Simulation summary

ScSi2 in P6/mmm by r²SCAN -> density 3.318 g/cm³, mean nearest-neighbour distance 2.520 Å, lattice parameter a 3.996 Å, lattice constant c 3.659 Å, shortest Sc–X distance (X any atom) 2.944 Å; vs expt.: a = 3.662, c = 3.879 Å (diffraction)
rhombohedral LaOF in R-3m by vdW-DF3-opt2 -> computed VBM–CBM gap 4.26 eV
Sc2VPO8 in Amm2 by r²SCAN -> V/N 12.4 Å³/atom
MnAgK2Br6 in C2/m, alternating spin-up and spin-down (110) planes by PBEsol -> V/N 28.7 Å³/atom
PtRu5CoW5 in Imm2, at the lattice parameters of Nb5CoRu5Pt by r²SCAN -> density of states within about 0.4 eV of the Fermi energy 0.843 states/eV per atom, spin polarization near the Fermi level 1.25 %, largest on-site spin moment 1.816 μ_B
Au2BaSiS3Se in P1, P1 site ordering, fraction of unlike pairs = 50% by PBEsol -> V/N 24.4 Å³/atom
CdMg2CaSe4 in Fmmm by r²SCAN -> conduction-band effective mass 0.32 mₑ
PtCr in Pmma by WC (remark: not the ground state; doubtful) -> density of states within about 0.2 eV of the Fermi energy 0.923 states/eV per atom, mean magnitude of the group velocity on the Fermi surface 2.734 10⁵ m/s
C4H10Br2CuN10 in P-1, external pressure of 4 GPa by HSEsol -> hole effective mass (harmonic mean over directions) 2.088 mₑ, largest on-site spin moment 0.653 μ_B
SnCdO2 in Imma by GW (G0W0@HSE06) -> computed min. direct gap 1.996 eV
Xe in P63/mmc, (0001) plane strained biaxially by -3.6% by r²SCAN+D3(BJ) -> computed VBM–CBM gap 6.91 eV; vs expt.: unstrained Xe (Fm-3m): band gap 9.3 eV (exciton series limit in absorption and reflection)
Bi4Se3 in C2/m by r²SCAN -> B0 23 GPa
Ti3Nb in Pmmn, +1.5% shear strain between [100] and [010] by r²SCAN -> density of states within about 0.2 eV of the Fermi energy 1.184 states/eV per atom, strain energy 0.470 meV atom⁻¹, σ_shear 0.557 GPa
Bi2CaS4 in R-3m by HSE06+D3(BJ) -> computed VBM–CBM gap 1.74 eV
Ru5Ge in Cmmm, [001]–[100] shear strain: +1.5% by PBEsol -> density of states within about 0.2 eV of the Fermi energy 1.066 states/eV per atom, strain energy 1.941 meV atom⁻¹, σ_shear 3.031 GPa
Ni10Pd4CoFe in C2/m by optB86b-vdW -> density of states within about 0.4 eV of the Fermi energy 1.299 states/eV per atom, spin polarization near the Fermi level -50.32 %, largest on-site spin moment 2.679 μ_B
In4AgTa5 in P4/mmm, at the lattice parameters of Hf5AgIn4 by WC -> density of states within about 0.2 eV of the Fermi energy 0.626 states/eV per atom
SnRu2Y3 in P4/mmm by HSE06 -> density of states within about 0.2 eV of the Fermi energy 0.344 states/eV per atom, G_Hill 43.40 GPa, Hill Young's modulus EH 113.2 GPa, c11 167.1 GPa, c12 65.25 GPa, c13 74.36 GPa
ordered Rb0.5Na0.5PbSb0.25As0.75 in Cm by r²SCAN (remark: doubtful) -> conduction-band effective mass 0.27 mₑ
BaBe2MgB2O6F2 in P-3 by HSE06 -> density 3.941 g/cm³, mean nearest-neighbour distance 1.593 Å, lattice parameter a 4.582 Å, lattice constant c 7.771 Å, average distance from the Mg site to its 6 nearest neighbors 2.113 Å
C6H22Br4N2Sn in P-1 by rVV10 (remark: without LO-TO splitting) -> highest optical phonon frequency at Γ 3092 1/cm
perovskite-type CdGeO3 by BLYP (remark: doubtful: it includes the strain energy of another functional's geometry) -> enthalpy of formation -1.16 eV atom⁻¹
Sc2Sr3O6 in I4/mmm, [100]–[001] shear strain: +6.75% by r²SCAN -> hole effective mass (harmonic mean over directions) 1.304 mₑ, strain energy 10.64 meV atom⁻¹, σ_shear 3.322 GPa
SnV2HfS8 in P2/m, alternating spin-up and spin-down (001) planes by r²SCAN+D3(BJ) -> magnetic moment 0.00 Bohr magnetons per atom
SnNiLuLi in F-43m by PBEsol -> c44 78.22 GPa, VRH Poisson's ratio 0.214, polycrystalline longitudinal sound velocity 4.484 km s⁻¹, polycrystalline transverse sound velocity 2.703 km s⁻¹, Debye temperature ΘD from the average sound velocity 351.8 K
NbMo3Se6Te2 in P3m1, +1.6% biaxial strain in the (0001) plane by HSE06+D3(BJ) -> computed VBM–CBM gap 0.00 eV
Pb3MgS4 in C2/m by LDA (remark: doubtful: it includes the strain energy of another functional's geometry) -> enthalpy of formation -0.80 eV atom⁻¹
SnBa2O2Te2 in P21/m by LAK -> V/N 34.0 Å³/atom
ordered InAs0.875Sb0.125 in R3, uniaxial [11-20] strain of -3% by PBEsol -> strain energy 5.067 meV atom⁻¹, applied uniaxial stress (σ > 0 for tension) -1.938 GPa
CoI3 in C2/m by PBEsol+DMFT -> largest persistent d-electron local moment in the paramagnet 0.020 μ_B, maximum short-time (τ = 0) d-shell moment 1.292 μ_B
Zr2SiC in P63/mmc by PET-MAD-S 1.6 (machine-learned potential) -> V/N 16.3 Å³/atom
Ta2CoZn in P4/mmm by r²SCAN -> density 13.62 g/cm³, mean nearest-neighbour distance 2.678 Å, lattice parameter a 2.795 Å, lattice constant c 7.584 Å, average distance from the Ta site to its 14 nearest neighbors 2.897 Å